Calculated properties

Au1 Nb7 (No. 123) was studied in GFN1-xTB (tight binding), where its atomic volume equals 17.9 Å³ per atom. Ga1 Zn1 Zr4 (No. 97) was studied in WC, where its D(E) averaged from about 0.2 eV below to about 0.2 eV above EF equals 0.897 states/eV per atom. Within r2SCAN+D3(BJ), Br1 S1 Sb1 (No. 12) (under an applied pressure of 4 GPa) is found to have an atomic volume of 24.1 Å³ per atom. When Br1 S1 Sb1 (Pnma) at ambient pressure is measured, the volume is 26.18 Å³/atom (diffraction). Ni1 Pd2 Sn1 (No. 225) was studied in DFT-PBEsol, where its atomic volume equals 14.8 Å³ per atom. Al1 Ta8 (No. 139) was studied in AM05, where its D(E) averaged from about 0.2 eV below to about 0.2 eV above EF equals 1.046 states/eV per atom. Within DFT-r2SCAN, Li1 O4 P1 Zn1 (No. 82) (uniaxial strain ∥ [100]: +1%) (remark: without LO-TO splitting) is found to have a highest optical phonon frequency at Γ of 1026 1/cm. Al1 Cu4 Zn1 Zr2 (No. 164) was studied in DFT-HSE06, where its computed band-gap energy equals 0.00 eV. Co2 Ni2 Pd1 (No. 12) was studied in DFT-r2SCAN, where its atomic volume equals 11.6 Å³ per atom. Ca1 Cu1 Ge2 Mn1 (No. 119) was studied in PET-OMat-S (machine-learned potential), where its lowest Γ-point phonon frequency excluding acoustic modes (imaginary reported as negative) equals 87.52 1/cm. Al2 As3 In2 Sb1 (No. 160) (uniaxial strain ∥ [1-100]: +1%) was studied in PET-OMat-S (machine-learned potential) (remark: without LO-TO splitting), where its highest optical phonon frequency at Γ equals 341 1/cm. Within PET-MAD-S 1.6 (machine-learned potential), Os1 P1 Ti1 (No. 189) is found to have a formation energy from the elements of -0.92 eV per atom. Within DFT-HSE06, Ge3 N8 Si2 Sn1 (No. 160) is found to have a computed band-gap energy of 3.35 eV.